Computed values

formula & symmetry & system & experiment & theory & remark & result \\
\hline
ZnSe & P63mc & started as P63mc (form 1) & ZnSe (F-43m): volume = 22.55 Å³/atom (diffraction) & Stillinger-Weber (force field) & - & cell volume per atom 22.8 Å^3/atom \\
Cs5AuO2Se & #123 & - & - & PBEsol & - & single-crystal elastic constant C33 52.63 GPa; single-crystal elastic constant C44 5.09 GPa; Hill-averaged Poisson ratio 0.332; polycrystalline P-wave velocity 2.577 km/s; aggregate shear-wave velocity V_S 1.292 km/s; Debye temperature (elastic) 130.3 K \\
Sr4PBiS & #107 & - & - & PBEsol+D3(BJ) & - & orientationally averaged effective hole mass (harmonic average) 0.374 m_e \\
VAu & P21/m & - & - & LDA & doubtful & electronic density of states near the Fermi level (within about 0.2 eV) 0.813 states/eV per atom; ⟨v_F⟩ 3.085 10⁵ m/s \\
Nb2MoO8 & #35 & under biaxial strain of +3% in the (001) plane, other dimensions fixed & - & WC & - & calculated VBM–CBM gap 0.88 eV \\
LaY3Ag2 & #123 & - & - & PBEsol & - & formation enthalpy -0.21 eV per atom \\
HfZrCu2Ga2 & #187 & 50% unlike-species pairs, P-6m2 ordering & - & HSE06 & - & calculated VBM–CBM gap 0.00 eV \\
Li2YSbS4 & I-4m2 & - & - & r²SCAN & - & cell volume per atom 20.3 Å^3/atom \\
CdSnO2 & #25 & P = 8 GPa & - & HSE06+D3 & - & calculated VBM–CBM gap 0.79 eV \\
V2Bi5O12 & #12 & in the ferromagnetic phase & - & HSE06 & - & maximum local spin moment 0.567 Bohr magnetons \\
Fe5Si & #189 & - & - & PBEsol & - & cell volume per atom 10.2 Å^3/atom \\
CoNiCu4Al4 & #8 & uniaxial strain ∥ [001]: +1% & - & AM05 & - & calculated VBM–CBM gap 0.00 eV \\
ScMnGe & #139 & - & - & HSE06 & - & electronic density of states near the Fermi level (within about 0.2 eV) 0.360 states/eV per atom; electron spin polarization in an energy window around E_F 12.30 %; maximum local spin moment 4.358 Bohr magnetons; energy difference ΔE with respect to the P-62m phase 26.77 meV per atom \\
PbClI & C2/m & - & - & vdW-DF2 & - & orientationally averaged effective hole mass (harmonic average) 1.488 m_e \\
NaGaCl3Br & #1 & - & - & DD-PBE0 & - & calculated minimum direct energy gap 7.377 eV \\
A15 V3Al & - & - & - & r²SCAN+SOC & - & formation enthalpy -0.16 eV per atom \\
Rb5CuO2Te & #123 & - & - & SevenNet-0 (machine-learned potential) & - & modulus of rigidity (Hill average) 8.97 GPa; Hill-averaged Young's modulus 23.57 GPa; single-crystal elastic constant C11 32.31 GPa; single-crystal elastic constant C12 11.43 GPa; single-crystal elastic constant C13 15.32 GPa; single-crystal elastic constant C33 44.01 GPa \\
La2CoAg & #11 & - & - & PBEsol & - & cell volume per atom 24.1 Å^3/atom \\
Pb4SSe2Te & #121 & - & - & r²SCAN & - & calculated minimum direct energy gap 0.797 eV \\
CaAuZn3 & #107 & - & - & PBEsol & - & formation enthalpy -0.36 eV per atom \\
CuNbS3 & R-3 & - & - & PBEsol & - & formation enthalpy -0.72 eV per atom \\
PtTe2 & #164 & +1% (0001) biaxial strain & PtTe2 (layered 1T, P-3m1): band gap = 0.5 eV (monolayer, scanning tunneling spectroscopy) & revTPSS & - & calculated VBM–CBM gap 0.00 eV \\
La2NiPdZn & #44 & - & - & HSE06 & without LO-TO splitting & highest optical phonon frequency at Γ 158 cm^-1 \\
S & C2/c & - & - & HSE06+D3 & - & shortest S–neighbor distance in the first coordination shell 2.021 Å; largest S–ligand distance in the first coordination shell 2.054 Å \\
BaSb3 & #14 & - & - & rMS-RPBEl & - & photon energy at which the absorption coefficient reaches 10 μm⁻¹ 1.015 eV; reflectance at 589 nm 46.98 %; n(589 nm) 3.593; extinction coefficient at 589 nm 2.452; n(193 nm) 0.855; extinction coefficient at 193 nm 1.904 \\
Ru4Cu3Al3 & #8 & - & - & PET-OMat-S (machine-learned potential) & without LO-TO splitting & highest optical phonon frequency at Γ 348 cm^-1 \\
C5FeO5 & #15 & P = 6 GPa & - & HSE06+D3 & - & calculated VBM–CBM gap 4.67 eV \\
MoPd4Ag & #47 & - & - & r²SCAN & - & cell parameter a 2.765 Å; lattice constant b 3.998 Å; unit-cell edge length c 8.300 Å; ρ 11.39 g/cm³; average nearest-neighbour interatomic distance 2.685 Å; shortest Mo–neighbor distance in the first coordination shell 2.673 Å \\
Sn2GeTe6 & #148 & - & - & r²SCAN+rVV10 & doubtful & electronic density of states near the Fermi level (within about 0.2 eV) 0.493 states/eV per atom \\
Rh4Ru5 & #139 & - & - & r²SCAN & - & electronic density of states near the Fermi level (within about 0.2 eV) 0.970 states/eV per atom \\
ThRhAs & #129 & - & - & r²SCAN & - & cell volume per atom 22.6 Å^3/atom \\
Fe13Ge3 & #221 & +1.5% [110] uniaxial strain, lateral dimensions fixed & - & HSE06 & - & calculated VBM–CBM gap 0.00 eV \\